DFT results

The (100) surface of tetragonal strontium titanate (8.2 Å film) was studied in PET-OMAD-S (machine-learned potential), where its surface energy equals 1.11 J m⁻².
Within DFT-PBEsol, the (111) surface of L12 FePd3 [Pm-3m] (6.6 Å film) is found to have a surface energy of 1.78 J m⁻².
Within r2SCAN+D3(BJ), alpha-titanium trichloride [R-3] is found to have a DOS near EF (about ±0.4 eV) of 0.600 states/eV per atom, a DOS spin polarization near EF of 99.83 % and a largest local magnetic moment (spin contribution) of 0.786 Bohr magnetons.
Within r2SCAN+SOC, In [Im-3m] is found to have a cell volume per atom of 26.5 Å^3/atom. In experiments on In (I4/mmm), the volume is 25.49 Å³/atom (diffraction).
Within PBE+D3(BJ)+SOC, SrLa2In [Fm-3m] (remark: doubtful: it includes the strain energy of another functional's geometry) is found to have a mixing enthalpy with respect to Fm-3m Sr3In and Fm-3m La3In of 35.67 meV atom⁻¹.
Within WC, a freestanding sheet of WSSe [R3m] (4 layers) is found to have a calculated direct band gap of 0.459 eV. As measured, WSSe (alloy, P63/mmc) has an optical gap of 1.77 eV (1 layer, micro-photoluminescence peak).
potassium metaantimonate [R-3] was studied in r2SCAN+D3(BJ) (remark: doubtful: it includes the strain energy of another functional's geometry), where its heat of formation equals -1.82 eV per atom.
A neutral Mo-on-Te antisite (site 1 of 2) in a sheet of MoTe2 (36-atom cell) was studied in DFT-PBE, where its out-of-plane distance between the outermost atoms equals 4.253 Å, its mean outward displacement of first-shell atoms from the defect site equals 0.023 Å and its largest host-atom relaxation distance equals 0.225 Å.